DFT results

The (100) surface of β-Ga2O3 (C2/m) (17.7 Å film) was studied in PBE+D3(BJ), where its electron affinity equals 4.53 eV. When it is measured, the electron affinity is 4 eV (single crystal, (100) face, photoemission spectroscopy).
Within revTPSS, the neutral P vacancy in Si<sub>3</sub>P<sub>4</sub> (I-43d) (simulation box of 28 atoms) (remark: doubtful: the average over energy may be far from the value at the Fermi level itself, and can even change the other way) is found to have a density of states within about 0.4 eV of the Fermi level of 0.291 states/eV per atom.
Within PET-OMat-S (machine-learned potential), neutral interstitial H in ordered Hf<sub>0.5</sub>Ti<sub>0.5</sub>N (P2/m) (24-atom cell, chemical potentials of the pure elements) is found to have a formation energy of 1.79 eV.
Within PBEsol, the (001) surface of RuNiGeSi (P21) (4.6 Å film) is found to have a density of states within about 0.2 eV of the Fermi level of 0.700 states/eV per atom.